First-principles data

vdW-DF gives orthorhombic BaSbAs in Amm2 (at 3 GPa) a V/N of 32.7 Å^3/atom.
PET-OMAD-S (machine-learned potential) gives rhombohedral Hg4SnSe2Te3 in R3m (constrained to the SnPb4Se2Te3 lattice) (remark: without LO-TO splitting) a highest-frequency Γ mode without LO–TO splitting of 148 cm⁻¹.
optB86b-vdW predicts that AlB2-type ZrB2 has a V/N of 10.2 Å^3/atom. As measured, it has a volume of 10.18 Å³/atom (diffraction).
DFT-PBEsol predicts that tetragonal GaInIr2Ca4N2 in I4/mmm has a bulk modulus K of 86 GPa.
DFT-PBEsol gives HfNiPtPd in Pmmm a D(E) averaged from about 0.2 eV below to about 0.2 eV above E_F of 0.234 states/eV per atom, a Fermi-surface average of v_F of 2.842 10⁵ m/s, an arithmetic mean of the Voigt and Reuss shear moduli of 105.0 GPa, a Hill Young's modulus E_H of 271.8 GPa, an isotropically averaged Drude plasma energy of 2.458 eV and a bulk resistivity × MFP, directional mean of 55.38 10⁻¹⁶ Ω m².
r²SCAN+D3(BJ) gives 2H-WSe2 (remark: doubtful: two programs disagree under rVV10) a c-axis lattice thermal conductivity at 300 K of 3.095 W/m·K. When WSe2 (P63/mmc) is measured, the thermal conductivity is 2 W/(m K) (along c, bulk).
MACE-MPA-0 (machine-learned potential) gives tetragonal In2Mg6N in P4/mmm a V/N of 19.2 Å^3/atom.
DFT-r2SCAN gives hexagonal Zn2Sb in P63/mmc (constrained to the Au2Sb lattice) a D(E) averaged from about 0.2 eV below to about 0.2 eV above E_F of 0.435 states/eV per atom, an isotropically averaged Drude plasma energy of 7.877 eV, a Drude ħω_p (ab-plane component) of 7.194 eV, a Drude plasma energy ħω_p along the c axis of 9.091 eV, a bulk resistivity × MFP, directional mean of 9.329 10⁻¹⁶ Ω m² and a (ρλ)_ab of 10.85 10⁻¹⁶ Ω m².
DFT-PBEsol predicts that TiNb2WN4 in P3m1 has a D(E) averaged from about 0.2 eV below to about 0.2 eV above E_F of 0.286 states/eV per atom, an arithmetic mean of the Voigt and Reuss shear moduli of 221.4 GPa, a Hill Young's modulus E_H of 544.8 GPa, a C11 of 613.0 GPa, a C12 of 218.5 GPa and a C13 of 149.2 GPa.
DFT-PBEsol gives monoclinic AlIn2YN4 in Pm (remark: without LO-TO splitting) a highest-frequency Γ mode without LO–TO splitting of 678 cm⁻¹.
DFT (LDA) predicts that Ta2Se in P4/nmm (-2.4% uniaxial strain along [110]) has a D(E) averaged from about 0.2 eV below to about 0.2 eV above E_F of 0.684 states/eV per atom.
DFT-r2SCAN gives tetragonal GaLiS2 in I-42d (constrained to the LiInS2 lattice) a calculated smallest direct gap of 2.987 eV. When unstrained GaLiS2 (Pna21) is measured, the band gap is 4.15 eV.
DFT-PBEsol gives orthorhombic GaHI in Immm a formation energy per atom of -0.26 eV per atom.
SevenNet-l3i5 (machine-learned potential) gives full-Heusler AlFe2Nb in Fm-3m (under biaxial strain of +2% in the (110) plane) a V/N of 13.2 Å^3/atom.
rVV10 predicts that monoclinic ordered CuBr1.5Cl0.5 in Pm (constrained to the Ag2Br3Cl lattice) (remark: without LO-TO splitting) has a highest-frequency Γ mode without LO–TO splitting of 228 cm⁻¹.
DFT-PBEsol predicts that Y3CoZn2 in P4/mmm has a D(E) averaged from about 0.2 eV below to about 0.2 eV above E_F of 0.794 states/eV per atom, a spin polarisation of the electronic states near the Fermi level of -11.26 %, an arithmetic mean of the Voigt and Reuss shear moduli of 34.58 GPa, a Hill Young's modulus E_H of 89.73 GPa, a C11 of 115.8 GPa and a C12 of 51.35 GPa.
DFT-r2SCAN gives tetragonal ordered Ge0.5Si0.5C in P-4m2 a cell parameter a of 3.156 Å, a length of lattice vector c of 4.457 Å, a mass per unit volume of 4.665 g cm⁻³, an average nearest-neighbor distance ⟨d_NN⟩ of 1.915 Å, a distance from germanium to the closest atom in its first coordination shell of 1.969 Å and a longest Ge bond length in the first coordination shell of 1.969 Å.
DFT-HSE06 predicts that SrPtSn2Si in I4mm has a formation energy per atom of -0.65 eV per atom.
DFT (LDA) gives trigonal LiCsGeF6 in P312 (remark: doubtful) a direction-averaged hole mass m_h (harmonic mean) of 3.445 m₀.
PET-MAD-S 1.6 (machine-learned potential) gives tetragonal Ti2Ge in I4/mmm a formation energy per atom of -0.52 eV per atom.
DFT-PBEsol predicts that β-Si3N4 (uniaxially strained by +1% along [0001]) has a calculated E_gap of 3.97 eV. Experimentally, unstrained Si3N4 (amorphous) has a band gap of 4.8 eV (photoelectron spectroscopy).
DFT-PBEsol gives tetragonal Al8NiTi2 in P4/mmm a bulk modulus K of 115 GPa.
N12 predicts that rhombohedral RhCaF6 in R-3 has a magnetization M of 0.12 μB per atom.
PET-OMAD-S (machine-learned potential) gives orthorhombic LiNa3K4S2Se2 in Fmm2 an arithmetic mean of the Voigt and Reuss shear moduli of 13.31 GPa, a Hill Young's modulus E_H of 33.49 GPa, a Γ-point frequency of the computational cell's topmost phonon branch of 306.2 cm⁻¹, an alloy formation enthalpy from the P4mm parent compounds K2Li2SSe and K2Na2SSe of 12.25 meV/atom, a polycrystalline Poisson's ratio ν (Hill average) of 0.258 and a polycrystalline P-wave velocity of 4.099 km/s.
optB86b-vdW gives trigonal ZnCaO2 in P3121 a V/N of 13.9 Å^3/atom.
DD-PBE0 predicts that CdSiP2 chalcopyrite (uniaxially strained by +0.5% along [100]) has a calculated smallest direct gap of 1.885 eV. As measured, unstrained CdSiP2 (I-42d) has a smallest direct gap of 2.71 eV (300 K, reflectance spectra).
PET-OMat-S+D3(BJ) (machine-learned potential) predicts that tetragonal VTlK2Se4 in I-42m (uniaxially strained by +1% along [001]) has a lowest q = 0 optical phonon frequency ν_opt (minus sign if imaginary) of 40.39 cm⁻¹.
DFT-PBEsol predicts that Sc2ZrIn in P4/mmm has a D(E) averaged from about 0.2 eV below to about 0.2 eV above E_F of 0.966 states/eV per atom, a Fermi-surface average of v_F of 2.796 10⁵ m/s, an arithmetic mean of the Voigt and Reuss shear moduli of 44.46 GPa, a Hill Young's modulus E_H of 111.8 GPa, a C11 of 132.9 GPa and a C12 of 30.46 GPa.
DFT-PBEsol predicts that inverse Heusler GaFeMn2 in F-43m ((001) plane strained biaxially by -3%, remaining dimensions unchanged) (remark: doubtful; without LO-TO splitting) has a highest-frequency Γ mode without LO–TO splitting of 312 cm⁻¹.
AM05 predicts that monoclinic CuZnSr4O6 in C2/m has a maximum local spin moment of 0.438 μB.
SOGGA predicts that cubic inverse perovskite Ca3GeO (remark: without LO-TO splitting) has a highest-frequency Γ mode without LO–TO splitting of 348 cm⁻¹.
DFT-HSE06 predicts that tetragonal ordered Ge0.5Si0.5O2 in I-4 has a mass per unit volume of 2.884 g cm⁻³, an average nearest-neighbor distance ⟨d_NN⟩ of 1.636 Å, a cell parameter a of 5.039 Å, a length of lattice vector c of 7.470 Å and an average of the 4 shortest interatomic distances from the Ge site of 1.728 Å.